compound, space group, system, theory, remark, result, experiment
rocksalt ClLi, Fm-3m, "+2% biaxial strain in the (110) plane, other dimensions held", GW (G0W0@PBE), -, calculated smallest direct gap 8.957 eV, "unstrained ClLi (NaCl structure, Fm-3m): band gap = 9.5 eV (approximate value)"
Fe, I4/mmm, +2.25% shear strain between [100] and [001], MEAM (force field), doubtful, energy relative to the unstrained cell 1.528 meV/atom; shear stress 1.843 GPa, -
CaPbHf2O6, Amm2, -, MACE-MPA-0 (machine-learned potential), without LO-TO splitting, highest zone-center phonon 748 cm⁻¹, -
MgO3Zn2, Imm2, -, HSE06@PBE, -, calculated smallest direct gap 3.268 eV, "MgO3Zn2 (alloy, P63mc): band gap = 3.99 eV (film, optical transmission)"
rhombohedral Cl3Cr, R-3, -0.75% uniaxial strain along [11-20], r2SCAN+rVV10, -, volume 22.0 Å³ per atom, unstrained Cl3Cr (P3212): volume = 22.60 Å³/atom (diffraction)
příbramite (CuSbSe2), Pnma, -1.5% biaxial strain in the (001) plane, DFT-HSE06, -, calculated smallest direct gap 1.277 eV, -
Hg5S3Se2, R3m, -, DFT (LDA), -, volume 26.1 Å³ per atom, -
B5N6Sc, P-62m, -, rSCAN, -, calculated band gap 2.77 eV, -
AuCoSn2, R3, -, PET-OMat-S (machine-learned potential), -, shear modulus (Hill average) 28.54 GPa; Young's modulus (Hill average) 77.93 GPa; elastic constant C11 121.7 GPa; elastic constant C12 86.48 GPa; elastic constant C13 71.34 GPa; elastic constant C33 170.4 GPa, -
CoFeLi2O4, R-3m, -, DFT-PBEsol, "doubtful: the cells may be in different spin or electronic states, so their differences needn't come from the stated change", largest spin moment on one atom 0.869 μB; energy relative to the C2/m structure -58.23 meV/atom, -
Ge2Pb2ScTa, C2, -, DFT-PBE, -, volume 21.0 Å³ per atom, -
IrPd2NiGe4, Pm, -, r2SCAN+rVV10, -, density of states within about 0.2 eV of the Fermi level 0.258 states/eV per atom, -